DFT results

## Sn2Se (space group Cmcm, #63), at 2 GPa
r²SCAN+rVV10 results
computed band gap: 0.00 eV

## Zn2CdMgS4 (space group Cm, #8), +2.4% biaxial strain in the (001) plane, other dimensions held
DFT (r2SCAN) results
lowest optical phonon at the zone centre (negative if imaginary): 61.23 cm⁻¹
mean electronic relative permittivity: 4.991
long-wavelength refractive index (mean over directions): 2.234

## Pd7Cu (space group Fm-3m)
PET-OMat-S (machine-learned potential) results
shear modulus (Hill average): 38.59 GPa
Young's modulus (Hill average): 106.6 GPa
elastic constant C11: 174.1 GPa
elastic constant C12: 137.4 GPa
elastic constant C44: 63.21 GPa
Poisson's ratio (Hill average): 0.381

## SrCO3 (space group R3m, #160), -0.75% biaxial strain in the (11-20) plane
DFT (r2SCAN) results
volume: 12.7 Å³ per atom
lab value: unstrained SrCO3 (Pnma): volume 12.76 Å³/atom (diffraction)